CrB-type AlHf (Cmcm)
functional: r2SCAN
volume: 19 A^3/atom

NbCoSi (R-3m)
functional: MACE-MPA-0 (machine-learned potential)
volume: 15 A^3/atom

monoclinic Ca2C2At (C2/c)
functional: PBEsol
volume: 22 A^3/atom

Ca3Zn4 (Immm)
functional: BEEF-vdW
volume: 25 A^3/atom

monoclinic InZnAgTe3 (Cm)
functional: PBEsol
volume: 31 A^3/atom

orthorhombic trilithium niobate (Pmn21)
functional: r²SCAN+D3(BJ)-ATM
volume: 11 A^3/atom
experiment: Li3NbO4 (C2/m): volume = 9.39 Å³/atom (20 K, diffraction)

Cd2Ta2O7 (C2/m)
functional: SevenNet-0 (machine-learned potential)
volume: 16 A^3/atom
experiment: Cd2Ta2O7 (Fd-3m): volume = 12.71 Å³/atom (diffraction)

orthorhombic Al3Au2IrZrHf2 (Amm2)
functional: MACE-MPA-0 (machine-learned potential)
volume: 18 A^3/atom

monoclinic Cd4SeSTe2 (Pm)
functional: MACE-MPA-0 (machine-learned potential)
volume: 32 A^3/atom

tetragonal AgCuPt3W (I4/mmm)
functional: PET-OMAD-S (machine-learned potential)
volume: 15 A^3/atom

WZ aluminium arsenide
functional: LDA
volume: 22 A^3/atom
experiment: AlAs (F-43m): volume = 22.67 Å³/atom (diffraction)

trigonal Co9FeIn2N3 (P-3m1)
functional: PBEsol
volume: 11 A^3/atom

monoclinic Al2Sc3YN6 (Pm)
functional: PET-MAD-S 1.6 (machine-learned potential)
volume: 12 A^3/atom

Zr5TiN (Cm)
functional: r2SCAN
volume: 20 A^3/atom

GaO (Immm)
functional: PBEsol
volume: 13 A^3/atom

orthorhombic GaLaCa2N (Cmmm)
functional: PET-MAD-S 1.6 (machine-learned potential)
volume: 24 A^3/atom

orthorhombic ZnLa2Ca (Immm)
functional: N12
volume: 31 A^3/atom

cubic Ta2ZnN4 (Fd-3m)
functional: MACE-MPA-0 (machine-learned potential)
volume: 12 A^3/atom

tetragonal PtNi3La2Si4 (P-4m2)
functional: r²SCAN+rVV10
volume: 16 A^3/atom

Pt2Ti2SiGe (P4mm)
functional: r2SCAN
volume: 16 A^3/atom

hexagonal Pb8Ru (P-62m)
functional: MACE-MPA-0 (machine-learned potential)
volume: 29 A^3/atom

Cs2PbCl2At2 (I4/mmm)
functional: r2SCAN
volume: 46 A^3/atom

monoclinic Be8Se5O3 (Cm)
functional: PBEsol
volume: 13 A^3/atom

half-Heusler NiTiGe (F-43m)
functional: HSE06
volume: 15 A^3/atom